Calculated properties

NiAuSn2 (P-3m1, #164), (11-20)-oriented surface, film thickness 10.4 Å / RPBE (remark: doubtful: it includes the strain energy of another functional's geometry) / specific surface energy: 0.68 J/m2
LiCrS2 (C2/m), Pb substituting for Cr, 1 in 8 / PBEsol / a-axis length: 5.988 Å / unit cell dimension b: 3.513 Å / lattice parameter c: 5.976 Å / doped-site bond distance d_avg, averaged over the 6 nearest neighbours: 2.632 Å / ΔV/V (per-atom volumes): 5.354 %
MgZnCl4 (P-4m2, #115), Se incorporated on the Cl sublattice (Se_Cl) (next to 2 Zn), 3.12% Se doping / PBE0@PBE (remark: doubtful) / calculated largest energy gap near the Fermi level: 3.016 eV
Ga2Al2SiO8 (C2/m, #12), (001)-oriented surface, film thickness 7.5 Å / PBEsol / specific surface energy: 1.47 J/m2
orthorhombic MgSiN2 (Pna21), (100) surface, 13.3 Å film / PBE0@PBE / calculated minimum direct band gap: 4.312 eV [lab value: MgSiN2 (Pna21): smallest direct gap = 6.35 eV (film, optical transmittance)]
ScInN2 (P4/mmm, #123), S incorporated on the N sublattice (S_N) (next to 2 In and 4 Sc), on 1 of 16 sublattice sites / r2SCAN / calculated largest energy gap near the Fermi level: 0.623 eV / calculated energy separation between the highest filled and lowest empty states: 0.000 eV
L11 NiCu, neutral antisite Ni on the Cu sublattice (Ni_Cu), supercell size: 32 atoms / PBEsol (remark: doubtful) / electronic DOS in a window of about ±0.4 eV centered on the Fermi energy: 0.979 states/eV per atom
boron monoarsenide (P3m1, #156), sheet, 1 layer thick / LDA / conduction-band effective mass: 0.16 m_e